Computed values

r2SCAN predicts that ZrAuLi2 (Pmm2) has a density of states within about 0.2 eV of the Fermi level of 0.581 states/eV per atom, a mean Fermi velocity of 4.015 10⁵ m/s, a Drude plasma energy (mean over directions) of 4.001 eV and a resistivity times mean free path, ρλ (mean over directions) of 14.55 10⁻¹⁶ Ω m².
BEEF-vdW gives MgHf2Ir3 (P4/mmm, tetragonal) (keeping the MgNb2Ir3 lattice) a density of states within about 0.2 eV of the Fermi level of 0.502 states/eV per atom.
optB86b-vdW gives Ta2W2Cu (I4/mmm) a density of states within about 0.2 eV of the Fermi level of 0.629 states/eV per atom.
HSE06 gives NbMo2Al (Ama2, orthorhombic) (keeping the WMo2Al lattice) a density of states within about 0.2 eV of the Fermi level of 0.486 states/eV per atom.
r2SCAN gives Pb2Ge3C (Imm2) (on the lattice of Sn2Ge3C) (remark: doubtful) a density of states within about 0.2 eV of the Fermi level of 0.156 states/eV per atom.
WC predicts that Re3N (P-6m2, hexagonal) has a density of states within about 0.2 eV of the Fermi level of 0.433 states/eV per atom and a mean Fermi velocity of 6.191 10⁵ m/s.
HSE06 gives AlB2-type CrB2 ((11-20) plane strained biaxially by +1.5%) a density of states within about 0.2 eV of the Fermi level of 0.175 states/eV per atom, a spin polarisation near the Fermi level of 4.37 %, a largest spin moment on one atom of 2.515 μB, an energy relative to the unstrained cell of 6.271 meV/atom and a mean in-plane stress, positive in tension of 8.434 GPa. Experimentally, CrB2 (P6/mmm) has an ordered moment of 0.5 μB (for Cr, in a cycloidal order, by neutron scattering, on a very thin sample).
LDA predicts that Ta2NbGa2 (P4/mbm) (on the lattice of Ta2NbSi2) has a density of states within about 0.2 eV of the Fermi level of 0.346 states/eV per atom.
LDA (VWN) gives Mo2GaC MAX phase (P6_3/mmc, hexagonal) ((0001) plane strained biaxially by +2%) a density of states within about 0.2 eV of the Fermi level of 0.584 states/eV per atom.
HSE06 predicts that Pt4Pd3Al (I4/mmm) has a density of states within about 0.2 eV of the Fermi level of 0.746 states/eV per atom.
PBEsol predicts that Zn2Cu (P4/nmm, tetragonal) ((001) plane strained biaxially by -3.6%) has a density of states within about 0.2 eV of the Fermi level of 0.216 states/eV per atom.
HSE06 predicts that Mg2Sc2Cu4B (I4/mmm, tetragonal) has a density of states within about 0.2 eV of the Fermi level of 0.414 states/eV per atom.
OFR2 predicts that PtNiGeSi (Pmc2_1, orthorhombic) has a density of states within about 0.2 eV of the Fermi level of 0.263 states/eV per atom.
PBEsol+SOC predicts that NdInOSe2 (P4/nmm, tetragonal) has a density of states within about 0.2 eV of the Fermi level of 1.197 states/eV per atom, a largest spin moment on one atom of 2.753 μB and a largest orbital moment on one atom, in size of 2.173 μB.
r2SCAN+SOC predicts that Au has a density of states within about 0.2 eV of the Fermi level of 0.281 states/eV per atom, a mean Fermi velocity of 13.57 10⁵ m/s, a Drude plasma energy (mean over directions) of 8.915 eV and a resistivity times mean free path, ρλ (mean over directions) of 8.492 10⁻¹⁶ Ω m². In the lab, it shows a plasma energy of 9 eV (approximate, Drude plasma energy).
HSE06+D3(BJ) gives Hf3SSe2Te3 (P3m1, trigonal) ((0001) plane strained biaxially by -3%) a density of states within about 0.2 eV of the Fermi level of 0.185 states/eV per atom and a mean in-plane stress, positive in tension of -4.173 GPa.
optB88-vdW predicts that AgCu2AsTe4 (I-42m, tetragonal) has a density of states within about 0.2 eV of the Fermi level of 0.291 states/eV per atom.
PBEsol predicts that Pt3Zn2Sb (P-3m1, trigonal) (keeping the Rh3Zn2Sb lattice) has a density of states within about 0.2 eV of the Fermi level of 0.356 states/eV per atom, a Drude plasma energy (mean over directions) of 6.240 eV, a Drude plasma energy (in the basal plane) of 5.945 eV, a Drude plasma energy (along c) of 6.792 eV, a resistivity times mean free path, ρλ (mean over directions) of 10.08 10⁻¹⁶ Ω m² and a resistivity times mean free path, ρλ (in the basal plane) of 11.22 10⁻¹⁶ Ω m².
LDA gives Y2MnCo2 (Immm) a density of states within about 0.2 eV of the Fermi level of 1.175 states/eV per atom, a spin polarisation near the Fermi level of -11.99 % and a largest spin moment on one atom of 1.948 μB.
PBEsol predicts that Zr2NbMoN4 (Pmm2) has a density of states within about 0.2 eV of the Fermi level of 0.440 states/eV per atom, a shear modulus (Hill average) of 171.5 GPa, a Young's modulus (Hill average) of 432.9 GPa, a Poisson's ratio (Hill average) of 0.262, a longitudinal speed of sound in a polycrystal of 8.079 km/s and a transverse speed of sound in a polycrystal of 4.588 km/s.
WC predicts that VRuFe4 (F-43m) (on the lattice of TaRuFe4) (remark: doubtful) has a density of states within about 0.2 eV of the Fermi level of 1.446 states/eV per atom, a spin polarisation near the Fermi level of -25.01 % and a largest spin moment on one atom of 2.190 μB.
PBEsol gives Hf3TaCN3 (Pm-3m, cubic) a density of states within about 0.2 eV of the Fermi level of 0.297 states/eV per atom.
SCAN predicts that TiTaNbAl (F-43m, cubic) has a density of states within about 0.2 eV of the Fermi level of 0.816 states/eV per atom and a mean Fermi velocity of 3.169 10⁵ m/s.
vdW-DF-cx predicts that SrScIn (P4/nmm, tetragonal) has a density of states within about 0.2 eV of the Fermi level of 0.586 states/eV per atom.
LDA predicts that MgYPt2Al2 (P-3m1, trigonal) has a density of states within about 0.2 eV of the Fermi level of 0.481 states/eV per atom.
PBEsol predicts that CrWN2 (Pmm2, orthorhombic) has a density of states within about 0.2 eV of the Fermi level of 0.615 states/eV per atom and a mean Fermi velocity of 3.412 10⁵ m/s.
PBEsol predicts that Zr2CO (R-3m) has a density of states within about 0.2 eV of the Fermi level of 0.296 states/eV per atom, a mean Fermi velocity of 6.889 10⁵ m/s, a shear modulus (Hill average) of 122.6 GPa, a Young's modulus (Hill average) of 309.3 GPa, an elastic constant C11 of 390.4 GPa and an elastic constant C12 of 133.8 GPa.
r2SCAN+SOC predicts that BaLu2As2 (I4/mmm, tetragonal) (keeping the BaSc2As2 lattice) has a density of states within about 0.2 eV of the Fermi level of 0.760 states/eV per atom.
HSE06 predicts that Ag4Al3 (Immm, orthorhombic) (biaxially strained by +2% in the (001) plane, cell otherwise fixed) has a density of states within about 0.2 eV of the Fermi level of 0.245 states/eV per atom, an energy relative to the unstrained cell of 7.164 meV/atom and a mean in-plane stress, positive in tension of 3.220 GPa.
r2SCAN+SOC gives MgTiAu2 (P63/mmc) a density of states within about 0.2 eV of the Fermi level of 0.544 states/eV per atom.
HSE06 predicts that ordered Hf1.5Ti0.5Rh (P4mm, tetragonal) (biaxially strained by -2.25% in the (001) plane, cell otherwise fixed) has a density of states within about 0.2 eV of the Fermi level of 0.354 states/eV per atom, an energy relative to the unstrained cell of 23.06 meV/atom and a mean in-plane stress, positive in tension of -9.678 GPa.
PBEsol+SOC predicts that Fe2NiSn (F-43m, cubic) has a density of states within about 0.2 eV of the Fermi level of 0.775 states/eV per atom, a largest spin moment on one atom of 2.725 μB and a largest orbital moment on one atom, in size of 0.065 μB.